Within PET-OMat-S (machine-learned potential), barium sulfide in P6_3/mmc is found to have a volume of 34 Å³ per atom. Measurements on BaS (Fm-3m) find a volume of 32.58 Å³/atom (diffraction).
Within PET-OMat-S (machine-learned potential), KCuSeO6 in P312 (at 12 GPa) is found to have a volume of 12 Å³ per atom.
Within PBE, NaCuH2O2 in P-4m2 is found to have a volume of 10 Å³ per atom.
Within MACE-MPA-0 (machine-learned potential), ordered Mg0.25Hg0.75O in Pm is found to have a volume of 17 Å³ per atom.
rhombohedral rubidium germanium iodide in R3m (+1.5% (10-10) biaxial strain) was studied in rSCAN, where its volume equals 45 Å³ per atom. Measurements on unstrained RbGeI3 (Pm-3m) find a volume of 43.07 Å³/atom (diffraction).
Within MACE-MPA-0 (machine-learned potential), La3GdO6 in P3m1 is found to have a volume of 16 Å³ per atom.
Within GFN1-xTB (tight binding), ordered W0.5Mo0.5S2 in P-6m2 (at 1.5 GPa) is found to have a volume of 17 Å³ per atom.
Within PBE, SrSn2Si2 in P-3m1 is found to have a volume of 27 Å³ per atom.
Within SevenNet-l3i5 (machine-learned potential), La4BiSb in Cmcm is found to have a volume of 34 Å³ per atom.
Within RPBE, GeSc2Te4 in Cmme is found to have a volume of 31 Å³ per atom.
ordered Mg0.5Cd0.5Te in P-4m2 was studied in PET-MAD-S 1.6 (machine-learned potential), where its volume equals 34 Å³ per atom.
Fe3Si in Pm-3m was studied in PET-OMat-S (machine-learned potential), where its volume equals 11 Å³ per atom. In experiments on Fe3Si (Fm-3m), the volume is 11.34 Å³/atom (diffraction).
Within PBEsol, CoIrSi2 in P2_1 is found to have a volume of 12 Å³ per atom.
Within PBE, Co3Ni2Si10 in C2/m (+2.4% (001) biaxial strain) is found to have a volume of 13 Å³ per atom.
Within SevenNet-l3i5 (machine-learned potential), Cd2ZnTe3 in I-4m2 is found to have a volume of 34 Å³ per atom.
Within LDA, hafnium nitride in P6_3/mmc is found to have a volume of 11 Å³ per atom. Experiment gives HfN (Fm-3m) a volume of 11.53 Å³/atom (diffraction).
Within PET-OMAD-S (machine-learned potential), 4H-Ge in P63/mmc is found to have a volume of 23 Å³ per atom. As measured, Ge (Fd-3m) has a volume of 22.63 Å³/atom (298 K, diffraction).
Within SevenNet-l3i5 (machine-learned potential), MgZn3Cd2O6 in Cm (-2% biaxial strain in the (100) plane) is found to have a volume of 14 Å³ per atom.
orthorhombic platinum monogermanide was studied in PBEsol, where its volume equals 16 Å³ per atom. When it is measured, the volume is 16.14 Å³/atom (diffraction).
ordered Hf1.5Zr1.5N2 in Cm (under uniaxial strain of -2% in the [001] direction) was studied in PBEsol, where its volume equals 14 Å³ per atom.
Within PBE, BiFeO2S in P4mm (under uniaxial strain of +3% in the [110] direction) is found to have a volume of 17 Å³ per atom.
Within revPBE, TiPtRu2Si4 in Pm (at 10 GPa) is found to have a volume of 14 Å³ per atom.
Within PBEsol, ordered In0.5Al1.5O3 in Cm (+0.8% (001) biaxial strain) is found to have a volume of 10 Å³ per atom.
antimony pentoxide in P2_1/c (at 5 GPa) was studied in r2SCAN+rVV10, where its volume equals 11 Å³ per atom. As measured, Sb2O5 (C2/c) at ambient pressure has a volume of 11.37 Å³/atom (diffraction).